Calculated properties

## Pb2OF2 (space group P42/nmc)
r2SCAN+rVV10 results
average volume per atom: 18.6 Å³ per atom
experiment: volume = 19.02 Å³/atom (diffraction)